r²SCAN run on AuPd12Hf3 (space group P4/mmm) finished: volume = 16 Å³/atom
r²SCAN run on CsAuSiH6 (space group P1) finished: volume = 17 Å³/atom
r²SCAN+rVV10 run on CeP2S6 (space group P42/m) finished: volume = 25 Å³/atom
r²SCAN+rVV10 run on Ca6As3O (space group Cmc21) finished: volume = 27 Å³/atom
r²SCAN+rVV10 run on Sn2SbSe (space group P4/mmm) finished: volume = 28 Å³/atom
r²SCAN run on Na2CaCdAs2 (space group Pmc21) finished: volume = 24 Å³/atom
r²SCAN run on Co2YbGe2 (space group I4/mmm) finished: volume = 16 Å³/atom
r²SCAN run on Zn2Pd2Y (space group I4/mmm) finished: volume = 18 Å³/atom
r²SCAN run on PtRh5Ta2 (space group Pbam) finished: volume = 15 Å³/atom
r²SCAN run on ZnIr3Ca3 (space group Cmcm) finished: volume = 21 Å³/atom
r²SCAN run on Ni15Mn4Si (space group P4/mmm) finished: volume = 11 Å³/atom
r²SCAN+U run on Ti2Sr2O5 (space group Pbam) finished: volume = 13 Å³/atom
r²SCAN+U run on CuBi3Ba4O12 (space group I4/mmm) finished: volume = 15 Å³/atom
r²SCAN run on Li10N3At (space group P-6m2) finished: volume = 14 Å³/atom
r²SCAN run on Pa2LiNa3S6 (space group C2/m) finished: volume = 23 Å³/atom
r²SCAN+rVV10 run on C7H10FN3O3S (space group P-1) finished: volume = 10 Å³/atom
r²SCAN+rVV10 run on Li2KAsSe4 (space group I-42m) finished: volume = 25 Å³/atom
r²SCAN+U run on LaUPu2O8 (space group Pmmm) finished: volume = 14 Å³/atom
r²SCAN run on EuAg2Al3 (space group P6/mmm) finished: volume = 20 Å³/atom
r²SCAN+rVV10 run on C10H19NO (space group P21) finished: volume = 7 Å³/atom
r²SCAN+U run on RbKPuF6 (space group P-31c) finished: volume = 22 Å³/atom
r²SCAN run on heptachromium tricarbide (space group Pnma) finished: volume = 9 Å³/atom [measured: volume = 9.63 Å³/atom (diffraction)]
r²SCAN+rVV10 run on C14H12CdO8S (space group P2/c) finished: volume = 10 Å³/atom
r²SCAN run on CaLaCu2 (space group Amm2) finished: volume = 24 Å³/atom
r²SCAN run on Y3ZrIr4 (space group P4/mmm) finished: volume = 19 Å³/atom
r²SCAN run on IrV (space group Cmcm) finished: volume = 14 Å³/atom [measured: IrV (P4/mmm): volume = 14.00 Å³/atom (diffraction)]
r²SCAN run on Ti3Zr3Ge2Si (space group P-62m) finished: volume = 18 Å³/atom
r²SCAN run on Sn5Mn2Yb4 (space group C2/m) finished: volume = 25 Å³/atom
r²SCAN+rVV10 run on C9H14Cl2OTi (space group P21) finished: volume = 10 Å³/atom
r²SCAN run on VCuBaS3 (space group Cmcm) finished: volume = 20 Å³/atom
r²SCAN run on V4Bi3EuO16 (space group P-4m2) finished: volume = 14 Å³/atom
r²SCAN run on Pt4MgScSi2 (space group Amm2) finished: volume = 16 Å³/atom